Crystal & Symmetry & Theory & Result & lab value \\
\hline
MgCo2V2O8 & Pm & r2SCAN+U & mean Bader charge (Mg) 1.75 e; mean Bader charge (Co) 1.48 e; mean Bader charge (V) 2.26 e; mean Bader charge (O) -1.15 e & - \\
Y3MgAl8 & R3m & r²SCAN & mean Bader basin volume (Y) 17.1 Å³; mean Bader basin volume (Mg) 7.4 Å³; mean Bader basin volume (Al) 22.3 Å³ & - \\
perovskite calcium ferrate(IV) & Pnma & HSE & sizes of the largest moments within atomic spheres (Fe) 3.52 μB & ordered moment 3.5 μB (for Fe, the larger of two Fe moments, in a spiral model, at 15 K, by neutron diffraction, on a powder) \\
Hg2Cd3SeS4 & I-4m2 & r2SCAN+rVV10 & bulk modulus 59 GPa & - \\
K2TiO2S & C2/c & r²SCAN & hole mass (along b) 0.83 m_e; hole mass (along c) 1.9 m_e & - \\
Sr2CaPd6Pt3 & R-3m & r²SCAN & plasma frequency 2.78 eV; rms Fermi velocity 2.67 ×10⁵ m/s; resistivity times mean free path 20.3 ×10⁻¹⁶ Ω m²; lowest plasma frequency 2.47 eV; highest plasma frequency 2.92 eV; resistivity times mean free path along best axis 18.7 ×10⁻¹⁶ Ω m² & - \\
CsRb2CeF6 & P21/c & r2SCAN+U shifted to the HSE06 gap & refractive index at long wavelengths 1.44; electronic permittivity 2.07; refractive index at 589 nm 1.45; birefringence at long wavelengths 0.006; birefringence at 589 nm 0.006; Abbe number 79 & - \\
Y8ZnSe4S3 & R-3m & r²SCAN & resistivity times mean free path along worst axis 29.9 ×10⁻¹⁶ Ω m² & - \\
Ba2NiIrSi2 & P-4m2 & r2SCAN+rVV10 & elastic constant (C11) 89.3 GPa; elastic constant (C12) 9.3 GPa; elastic constant (C13) 15.5 GPa; elastic constant (C33) 38.0 GPa; elastic constant (C44) 6.4 GPa; elastic constant (C66) 40.7 GPa & - \\
Ag2Ga4Al & R-3m & r²SCAN & permittivity at 633 nm (ε1) -26; permittivity at 633 nm (ε2) 29 & - \\
La3Ag9Au2 & Immm & r²SCAN & reflectance (450 nm) 48 %; reflectance (550 nm) 60 %; reflectance (633 nm) 64 %; reflectance (650 nm) 64 % & - \\
CeCdBr6 & C2/m & r2SCAN+rVV10 & energy above hull 49 meV/atom; cohesive energy 3.26 eV/atom; density 4.70 g/cm³ & - \\